Compound; Symmetry; Theory; Volume [Å³ per atom]; lab value
Ba2LaNbO6; P21/c; r²SCAN; 16; Ba2LaNbO6 (C2/m): volume 15.61 Å³/atom (300 K, diffraction)
Pd3Pt4Au2; P3m1; r²SCAN; 16; -